Calculated properties

Cd2SeTe [P3m1]; Stillinger-Weber (force field); volume 30.7 Å³ per atom
Zn3HgS2Te2 [P3m1]; Stillinger-Weber (force field); volume 25.1 Å³ per atom
ZnMgO2 [P4/mmm], -1.5% (100) biaxial strain; DFT-PBE; volume 9.7 Å³ per atom
Sn3SiO8 [P2/m]; DFT-PBEsol; volume 11.1 Å³ per atom
thallium bismuth sulfide (TlBiS2) [R-3m], -0.75% (0001) biaxial strain; DFT-PBE; volume 27.6 Å³ per atom [experiment: unstrained TlBiS2 (R-3m): volume 26.59 Å³/atom (295 K, diffraction)]
HfSn3O6 [P4/mmm], at 6 GPa; MACE-MPA-0 (machine-learned potential); volume 13.5 Å³ per atom
AuCuCoSn [P3m1]; DFT (r2SCAN); volume 17.0 Å³ per atom
NiPtFe2 [Pmmm], +1.6% (010) biaxial strain; MACE-MPA-0 (machine-learned potential); volume 13.0 Å³ per atom
Ga2AlPAs2 [I-4m2], +3% biaxial strain in the (001) plane; GFN1-xTB (tight binding); volume 23.3 Å³ per atom
indium phosphide (InP) [P6_3mc], at 10 GPa; DFT (LDA); volume 22.2 Å³ per atom [experiment: InP (F-43m) at ambient pressure: volume 25.27 Å³/atom (diffraction)]
CuPt-ordered Ga2PAs [R3m]; DFT (LDA); volume 20.8 Å³ per atom
wurtzite indium nitride [P6_3mc]; DFT (LDA); volume 15.3 Å³ per atom [experiment: volume 15.39 Å³/atom (diffraction)]
ZrNbO4 [P4/mmm], +1.6% uniaxial strain along [001]; PET-OMat-S (machine-learned potential); volume 11.1 Å³ per atom
Sn6AlNi6 [P6/mmm]; DFT-PBE; volume 16.7 Å³ per atom
platinum disulfide (PtS2) [P-3m1]; DFT (LDA); volume 16.5 Å³ per atom [experiment: volume 18.26 Å³/atom (diffraction)]
Zn3CdO4 [Pm]; DFT-PBEsol; volume 12.9 Å³ per atom